{"formula": "cubic perovskite NbBaO₃", "xc": "DFT-PBE", "lattice constant a [Å]": 4.121, "crystal density [g/cm3]": 6.602, "average nearest-neighbor distance [Å]": 2.231, "expt.": "a = 4.093 Å (perovskite, second of two samples, powder diffraction)"}
{"formula": "BaGe2O5", "sg": "P-1", "xc": "rigid-ion Morse (force field)", "remark": "without LO-TO splitting", "highest-frequency Γ mode without LO–TO splitting [cm^-1]": 887}
{"formula": "hcp Pd", "sg": "P63/mmc", "xc": "DFT-PBE", "V/N [Å³ per atom]": 15.6, "expt.": "Pd (Fm-3m): volume = 14.71 Å³/atom (diffraction)"}
{"formula": "zinc-blende aluminum phosphide", "sg": "F-43m, no. 216", "case": "under biaxial strain of +0.8% in the (001) plane", "xc": "DFT (r2SCAN)", "hole conductivity effective mass (directional harmonic mean) [m0]": 0.422, "ΔE vs. the undeformed cell [meV atom⁻¹]": 1.125, "direction-averaged in-plane stress σip (positive for tension) [GPa]": 1.099}
{"formula": "Sn₂HfSiO₈", "sg": "Pmmm, no. 47", "xc": "HSE06@PBE", "calculated lowest direct bandgap [eV]": 3.548}
{"formula": "VRuO₃", "sg": "R3c, no. 161", "xc": "DFT-PBE", "lattice constant a [Å]": 4.860, "lattice constant c [Å]": 14.87, "crystal density [g/cm3]": 6.548, "average nearest-neighbor distance [Å]": 1.955}
{"formula": "AlInO₃", "sg": "R3c, no. 161", "case": "under biaxial strain of +2.25% in the (0001) plane", "xc": "DFT-PBE", "ΔE vs. the undeformed cell [meV atom⁻¹]": 14.14, "direction-averaged in-plane stress σip (positive for tension) [GPa]": 9.205}
{"formula": "InGaAlP3", "sg": "P3m1", "case": "+1% biaxial strain in the (0001) plane", "xc": "HSE06@PBE", "calculated lowest direct bandgap [eV]": 1.849}
{"formula": "ZnSnTe₂", "sg": "P-4m2, no. 115", "xc": "DFT-PBEsol", "crystal density [g/cm3]": 5.192, "average nearest-neighbor distance [Å]": 2.756, "lattice constant a [Å]": 4.432, "lattice constant c [Å]": 7.154, "average distance from the Sn site to its 4 nearest neighbors [Å]": 3.067}
{"formula": "InB₂P₃", "sg": "Cmcm, no. 63", "xc": "PW91", "near-Fermi-level density of states (DOS, window half-width ≈ 0.4 eV) [states/eV per atom]": 0.159}
{"formula": "Ca₄PBiO", "sg": "I4mm, no. 107", "case": "in the unit cell of Ca₄AsBiO", "xc": "MACE-MPA-0 (machine-learned potential)", "remark": "without LO-TO splitting", "highest-frequency Γ mode without LO–TO splitting [cm^-1]": 343}
{"formula": "tetragonal tungsten disilicide", "case": "-0.75% [100] uniaxial strain", "xc": "optB88-vdW", "lowest optical phonon frequency at Γ (imaginary shown as negative) [cm^-1]": 243.6}